Computed values

Crystal & Symmetry & Case & Functional & Remark & Result & experiment \\
\hline
VTaNb & P3m1 & keeping the TiTaNb lattice & GGA-PBEsol & - & intrinsic resistivity at 300 K 42.3 μΩ cm & - \\
V6RhPd & Pm-3 & - & BEEF-vdW & - & volume per atom 13.8 Å³ per atom & - \\
BePb₃STe₃ & R3m & - & r²SCAN & - & hole conductivity effective mass (directional harmonic mean) 0.375 m₀ & - \\
MgMoPt₆ & P4/mmm & - & GGA-PBEsol & - & elastic constant C33 348.1 GPa; elastic constant C44 132.9 GPa; Poisson's ratio (Voigt–Reuss–Hill average) 0.304; isotropic aggregate V_P 4.699 km/s; aggregate shear-wave velocity V_S 2.493 km/s; θ_D from elastic constants 336.4 K & - \\
Ga₅NAs₄ & I4̄ & - & HISS & - & frequency of the lowest Γ-point optical mode (negative values denote imaginary frequencies) 105.1 cm-1 & - \\
CdHg₂S₃ & Imm2 & - & GGA-PBEsol & - & arithmetic mean of the Voigt and Reuss shear moduli 16.29 GPa; modulus of elasticity (Hill average) 44.85 GPa; Poisson's ratio (Voigt–Reuss–Hill average) 0.377; isotropic aggregate V_P 3.502 km/s; aggregate shear-wave velocity V_S 1.558 km/s; θ_D from elastic constants 178.6 K & - \\
TiRu₂Al₃ & P4/mmm & - & PET-OMat-S (machine-learned potential) & without LO-TO splitting & highest optical phonon frequency at Γ 356 cm-1 & - \\
ordered Ta₂.₅Nb₀.₅C₂ & P4/m & at a pressure of 3 GPa & CHGNet 0.3.0 (machine-learned potential) & without LO-TO splitting & highest optical phonon frequency at Γ 565 cm-1 & - \\
B2 RuZr & Pm-3m & - & GGA-PBEsol & without LO-TO splitting & highest optical phonon frequency at Γ 189 cm-1 & - \\
Ag2SiSn & P4/mmm & - & DFT-LDA & - & ΔE_f 0.23 eV/atom & - \\
Rh₂In₃ & P3̄m1 & at a pressure of 16 GPa & HSE & - & calculated E_g 0.00 eV & - \\
Ba₂AuP & Fm3̄m & -1.5% biaxial strain parallel to (111) & MACE-MPA-0 (machine-learned potential) & - & volume per atom 30.9 Å³ per atom & - \\
LiO & P42/mnm & +0.8% uniaxial strain along [100] & BLYP & - & calculated lowest direct bandgap 3.348 eV & unstrained LiO (P63/mmc): optical gap = 3.0 eV (powder, 295 K, UV/Vis diffuse reflectance) \\
PbSi₃CGe₃ & Pmm2 & - & GGA-PBEsol & without LO-TO splitting & highest optical phonon frequency at Γ 749 cm-1 & - \\
Cd₃Te₂Se & Cm & - & GGA-PBEsol & - & highest Γ-point phonon frequency of the simulation cell 176.2 cm-1; enthalpy of mixing ΔH_mix from the R3m end members CdSe and CdTe 12.11 meV atom⁻¹ & - \\
Ni₅Au & P4/mmm & - & HSE12s & doubtful: the cell isn't fully relaxed & electronic density of states near the Fermi level (within about 0.2 eV) 0.309 states/eV per atom; spin polarisation near the Fermi level -31.55 %; maximum local spin moment 1.245 μB & - \\
WS₃ & P4/ncc & - & MS0 & - & ΔE_f -0.24 eV/atom & - \\
Al₇P₆Sb & R3m & - & r²SCAN & - & calculated E_g 0.15 eV & - \\
ordered LaAl₀.₅Ga₀.₅O₃ & R3̄ & - & GGA-PBEsol & doubtful & hole conductivity effective mass (directional harmonic mean) 1.613 m₀ & - \\
ordered SrSe₀.₅S₂.₅ & P1 & - & r²SCAN & - & mean S NN distance 2.139 Å & - \\
In4GaAs3Sb2 & R3m & +1.5% biaxial strain in the (11-20) plane, other dimensions held & r²SCAN+rVV10 & - & strain energy E_s 5.013 meV atom⁻¹; avg. in-plane stress (+ = tension) 1.776 GPa & - \\
ReB2-type RuB₂ & P6₃/mmc & - & rev-vdW-DF2 & - & electronic density of states near the Fermi level (within about 0.2 eV) 0.368 states/eV per atom & - \\
BaPtAlSn₂ & Imm2 & - & r²SCAN & - & ΔE_f -0.74 eV/atom & - \\
BaSe₃ & P4̄2₁m & at a pressure of 1 GPa & GGA-PBEsol & without LO-TO splitting & highest optical phonon frequency at Γ 242 cm-1 & - \\